Experimentally, TlF (Pma2) has a volume of 20.52 Å³/atom (diffraction).
Task: estimate the r2SCAN+rVV10 result for TlF (#194).
Answer: volume 25 Å³ per atom

Task: estimate the r2SCAN+U result for NiSeO4·H2O (C2/c).
Answer: calculated least direct gap 3.87 eV

Experiment gives LiMnO2 (Pmmn) a formation enthalpy of -839.4 kJ/mol (powder, 300 K).
Task: estimate the r2SCAN+U result for LiMnO2 (#14).
Answer: energy of formation -2.2 eV per atom

Task: estimate the r2SCAN result for KHgAs (P4/nmm).
Answer: energy of formation -0.3 eV per atom

Task: estimate the r2SCAN+U result for BaLa2NiO5 (#71).
Answer: energy of formation -3.0 eV per atom

Q: What does PET-OMATPES, in a cluster expansion on structures that the potential relaxed and DFT didn't give for LiCo(CO3)2 (#163) (pair: Co Li)?
A: The share of antisites at 1000 K by a learned potential's cluster expansion is 0.0 % and the ordering energy by a learned potential's cluster expansion is 78 meV per atom.

Task: estimate the PBE result for Eu2Zn2S3F2 (#119).
Answer: density 5.45 g/cm³, energy above competing phases 47 meV/atom, cohesive energy 4.01 eV/atom and states at Fermi level 0.10 per eV per atom

Q: What does r2SCANh give for KCaSb (#62)?
A: The calculated band gap is 2.6 eV.

Q: What does r2SCAN+U give for PbMnO3 (Pnma)?
A: The spin polarisation of a current along its best direction is 0.0 %, the largest altermagnetic splitting is 0.00 eV, the mean altermagnetic splitting is 0.000 eV and the lead of the best altermagnetic order over the best other is -74.4 meV per magnetic atom.

Q: What does r2SCAN+rVV10 give for CsPSO6 (P21/m) (temperature: 300)?
A: The lattice thermal conductivity in its best direction at 300 K by the Boltzmann equation in r2SCAN is 5.60 W/(m K), the lattice thermal conductivity in its worst direction at 300 K by the Boltzmann equation in r2SCAN is 0.73 W/(m K), the ratio of the best direction's lattice thermal conductivity to the worst's at 300 K by the Boltzmann equation in r2SCAN is 7.72, the mean lattice thermal conductivity with one isotope of each element at 300 K by the Boltzmann equation in r2SCAN is 2.43 W/(m K), the mean width of the phonons, as a share of their frequency, at 300 K by the Boltzmann equation in r2SCAN is 4.6 % and the share of the lattice thermal conductivity that is tunnelling between modes at 300 K by the Boltzmann equation in r2SCAN is 13 %.

Q: What does r2SCAN give for CoCuAl2 (#225)?
A: The density is 6.02 g/cm³, the cohesive energy is 4.29 eV/atom and the states at Fermi level is 0.38 per eV per atom.

Task: estimate the HSE06 result for LaO(OH) (#11).
Answer: calculated least direct gap 5.63 eV